Simulation summary

An atomically thin sheet of tetragonal ordered FeSe$_{0.5}$Te$_{0.5}$ (P4mm) (layer count 2) was studied in rev-vdW-DF2 (remark: doubtful), where its work function equals 4.41 eV.
Within DFT (PBE), orthorhombic ordered Hf$_{0.5}$Zr$_{0.5}$Si (Pmc2$_{1}$) is found to have a lattice constant a of 3.798 Å, a lattice constant b of 5.285 Å, a lattice constant c of 6.958 Å, a density of 7.750 g/cm³, a mean distance to the nearest neighbour of 2.601 Å and a shortest distance between two atoms of 2.476 Å.
antiperovskite Ca$_{3}$OPb was studied in PBE+D3(BJ), where its energy of formation equals -1.66 eV/atom.
Within MACE-MPA-0 (machine-learned potential), orthorhombic ordered NiSi$_{0.5}$Ge$_{0.5}$ (Pmc2$_{1}$) (remark: without LO-TO splitting) is found to have a top optical phonon of 342 cm-1.
Within r2SCAN meta-GGA, orthorhombic AsGa$_{3}$Sb$_{2}$ (Cmc2$_{1}$) (remark: doubtful: it includes the strain energy of another functional's geometry) is found to have an energy of formation of -0.27 eV/atom.
An atomically thin sheet of rhombohedral Bi$_{2}$SeTe$_{2}$ (R$\bar{3}$m) (layer count 3) was studied in PBE+D3(BJ), where its cleavage energy equals 0.44 J/m2.
Within DFT-LDA, orthorhombic ordered PdSi$_{0.5}$Ge$_{0.5}$(010) (Pmc2$_{1}$) (6.2 Å thick layer) (remark: doubtful: it includes the strain energy of another functional's geometry) is found to have a surface energy of 1.97 J/m2.
PtPdGeSi (Pmn21) was studied in DFT (PBEsol), where its lattice constant a equals 3.579 Å, its lattice constant b equals 5.686 Å, its lattice constant c equals 6.058 Å, its density equals 10.84 g/cm³, its mean distance to the nearest neighbour equals 2.450 Å and its shortest distance between two atoms equals 2.421 Å.
Within r2SCAN meta-GGA, tetragonal HfSiV(100) (P4/nmm) (3.6 Å thick layer) is found to have a mean distance to the nearest neighbour of 2.523 Å, a distance between the film's outermost nuclei of 1.963 Å and a shortest distance between two atoms of 2.471 Å.
Within DFT (PBEsol), rhombohedral PbSn (R$\bar{3}$m) (remark: doubtful: the k-mesh, or the interpolation on it, may be too coarse) is found to have a density of states within about 0.4 eV of the Fermi level of 0.703 states/eV per atom.
L12 Fe$_{3}$Ga(111) (6.3 Å thick layer) was studied in DFT (PBE), where its mean distance to the nearest neighbour equals 2.532 Å, its distance between the film's outermost nuclei equals 4.708 Å and its shortest distance between two atoms equals 2.508 Å.
Within DFT (PBE), a neutral oxygen vacancy defect (6-fold site) in rhombohedral Al$_{2}$LaO$_{6}$Y (R32) (cell size N$_{atoms}$ = 40) is found to have a mean outward shift of the defect site's first shell of neighbours of -0.001 Å and a largest shift of a host atom of 0.268 Å.
Within revTPSS, an atomically thin sheet of orthorhombic SeSn (Pnma) (layer count 4) is found to have an ionization energy of 4.41 eV. Measurements on SeSn (orthorhombic (GeS-type, Pnma)) find an ionisation energy of 4.92 eV ((100) face, XPS secondary cut-off).
monoclinic As$_{4}$In$_{5}$N (Cm) was studied in DFT (PBE), where its density of states within about 0.4 eV of the Fermi level equals 0.101 states/eV per atom.
rhombohedral ordered KCl$_{0.5}$Br$_{0.5}$ (R$\bar{3}$m) was studied in r2SCAN meta-GGA, where its calculated band gap equals 5.29 eV.
TaNbMoSi6 (P2) was studied in DFT (PBE), where its density of states within about 0.4 eV of the Fermi level equals 0.318 states/eV per atom.
Within DFT (PBEsol), C54 Si$_{2}$Ti(100) (3.6 Å thick layer) is found to have a mean distance to the nearest neighbour of 2.449 Å, a distance between the film's outermost nuclei of 2.221 Å and a shortest distance between two atoms of 2.434 Å.
Within SevenNet-0 (machine-learned potential), orthorhombic ordered Hf$_{0.5}$Zr$_{0.5}$MoW (Imm2) is found to have a shear modulus (Hill average) of 41.78 GPa, a Young's modulus (Hill average) of 117.4 GPa, a highest zone-centre vibration of the computed cell of 206.7 cm⁻¹, an energy of mixing from HfZrW4 and HfZrMo4 in the F-43m structure of -3.227 meV/atom, a Poisson's ratio (Hill average) of 0.405 and a longitudinal speed of sound in a polycrystal of 4.585 km/s.
Within DFT (PBE), a neutral germanium vacancy defect (4-fold site) in rhombohedral ordered Ge$_{1.5}$Si$_{1.5}$N$_{4}$ (R$\bar{3}$m) (cell size N$_{atoms}$ = 28) is found to have a mean outward shift of the defect site's first shell of neighbours of 0.165 Å and a largest shift of a host atom of 0.198 Å.
Within LDA (VWN), cubic La$_{3}$Sn(111) (Pm$\bar{3}$m) (11.7 Å thick layer) (remark: doubtful: it includes the strain energy of another functional's geometry) is found to have a surface energy of 0.95 J/m2.
The (11-20) surface of AlGaO3 (R3c) (7.3 Å film) was studied in WC, where its ionization energy equals 7.10 eV.
Within DFT-LDA, orthorhombic GeSc(001) (Cmcm) (9.3 Å thick layer) is found to have a density of states within about 0.2 eV of the Fermi level of 0.503 states/eV per atom.
Within r²SCAN+SOC, neutral interstitial molybdenum in monoclinic ordered W$_{0.5}$Mo$_{0.5}$S$_{1.75}$Te$_{0.25}$ (Cm) (supercell size: 24 atoms, reference: pure elements) (remark: doubtful: it includes the strain energy of another functional's geometry) is found to have a defect formation energy of 2.34 eV.
Within LAK, a germanium atom occupying an aluminum lattice site (next to 4 As) in tetragonal Al$_{3}$As$_{2}$Sb (I$\bar{4}$m2) (1 of 15 replaced) is found to have a largest spin moment on one atom of 0.137 μB.
Within DFT-LDA, beta-N$_{4}$Si$_{3}$(0001) (4.4 Å thick layer) (remark: doubtful: it includes the strain energy of another functional's geometry) is found to have a surface energy of 3.26 J/m2. Experiment gives N4Si3 (phase not stated) a mean surface energy of 1.8 J/m² (powder, clean, not oxidised).
Within DFT (PBE), Co substituting for Ir in RuIr (R-3m) (1 in 16) is found to have a substitution energy of 0.41 eV.
The (001) surface of GeSiO4 (P21) (14.1 Å film) was studied in HSE06@PBE, where its calculated band gap equals 4.58 eV.
Within DFT (PBEsol), tetragonal BaFLiTe(100) (P4/nmm) (6.7 Å thick layer) is found to have an electron affinity of 2.25 eV.
Within PET-MAD-S 1.6 (machine-learned potential), ThCr2Si2-type As$_{2}$BaRu$_{2}$ is found to have an energy of formation of -0.82 eV/atom.
Within HSE06@PBE, BiSb3Se2Te4 (P1) (remark: doubtful: the k-points may have missed a band edge, or a crossing of bands) is found to have a calculated gap between filled and empty levels of 0.080 eV.
Within DFT (PBEsol), orthorhombic AlAs$_{2}$Ga$_{2}$P(010) (Imm2) (11.9 Å thick layer) is found to have a surface energy of 0.67 J/m2.
A neutral oxygen vacancy defect in beta-BeO (O-rich limit, 32-atom supercell) was studied in MACE-MPA-0 (machine-learned potential), where its defect formation energy equals 8.66 eV.